Formula, Symmetry, Case, expt., Theory, Remark, Computed E_g (direct) [eV]
Bi₂O₂Se (bismuth oxyselenide), No. 139, -, -, GW (G0W0 from PBE), -, 1.832
WS₃ (tungsten trisulphide), No. 130, -, -, HSE, -, 1.364
PbCuOF, No. 129, -, -, GGA-PBE, -, 0.496
R-niobia, -, -, "Nb2O5 (orthorhombic T-phase, Pbam): band gap 3.42 eV (powder, UV-vis spectroscopy)", HSE06@PBE, doubtful: the result may owe much to the strain of another method's geometry, 4.991
2H-molybdenum ditelluride, No. 194, (0001) plane strained biaxially by -0.75%, unstrained MoTe2 (P63/mmc): smallest direct gap 1.03 eV (room-temperature photoluminescence), HSE06@PBE, -, 1.522
Sb₆STe₈, -, "two-dimensional structure, under an in-plane biaxial strain of +0.8%", -, HSE03, -, 1.067
Cs₂YAgF₆, No. 225, (110) plane strained biaxially by +1.5%, -, HSE06@PBE, -, 5.561
tetragonal perovskite barium titanium oxide, -, -, "smallest direct gap 3.05 eV (298 K, optical absorption)", vdW-DF-cx, -, 2.230
Ga₅ScN₆, No. 146, same cell size and shape as Ga₅AlN₆, -, r²SCAN, -, 3.097
BaMgS2, R-3m, on the lattice of SrMgS2, -, HSE06@PBE, -, 3.463
MgCd4Zn3O8, Pm, "+2.4% uniaxial strain along [001], other dimensions held", -, revTPSS, -, 0.223
wurtzite GaN, P63mc, -1% uniaxial strain along [11-20], unstrained GaN (P63mc): band gap 3.34 eV, GGA-PBE, -, 1.691
ZrTi3O8, Cm, +2% uniaxial strain along [100], -, PW91, -, 2.624
BiSb3S6, R3m, on the lattice of BiSb3Se6, -, PBE+D3, -, 0.462
BaAlSiH, No. 156, -, -, GGA-PBE, -, 1.184
ScGa4Al3N8, Pm, -, -, DFT-LDA, -, 2.858